Within r2SCAN, KNaNb2O6 [R3m] is found to have a lowest optical phonon frequency at Γ (imaginary shown as negative) of -40.80 1/cm, a mean electronic dielectric constant ε∞ of 4.829, a polarization-averaged long-wavelength refractive index of 2.197 and a double refraction (ne − no) of -0.094. When KNaNb2O6 (alloy, Amm2) is measured, the electronic permittivity is 4.8 (99% dense, 295 K, oscillator fit to infrared reflectivity and THz spectra). When Na0.5K0.5NbO3 (alloy, Amm2) is measured, the refractive index is 2.247 (film, at 670 nm, in the basal plane, 298 K, waveguide refractometry).

perovskite KZnF3 [Pm-3m] (at 10 GPa) was studied in HSE06, where its calculated bandgap energy equals 6.6 eV.

MoWAl [#42] was studied in MACE-MPA-0 (machine-learned potential), where its lowest optical phonon frequency at Γ (imaginary shown as negative) equals 92.31 1/cm.

LaPtSi2 [#166] was studied in r²SCAN+rVV10, where its N(E) within ~0.2 eV of EF equals 0.337 states/eV per atom and its Fermi velocity averaged over the Fermi surface equals 5.855 10⁵ m/s.

Within PBEsol, CuCd [#62] (fixed PdCd cell) is found to have a calculated bandgap energy of 0.0 eV.

Within PBEsol, NiAgPb4 [#123] (remark: without LO-TO splitting) is found to have a highest phonon wavenumber at q = 0 (without LO–TO splitting) of 123 1/cm.

Within PBEsol, Y3PdAg2 [P-3m1] is found to have an average volume per atom of 22 A^3/atom.

ZrTiGeSi3 [#5] was studied in r2SCAN, where its N(E) within ~0.4 eV of EF equals 0.336 states/eV per atom and its highest phonon frequency at q = 0 for the cell used in the calculation equals 390.3 1/cm.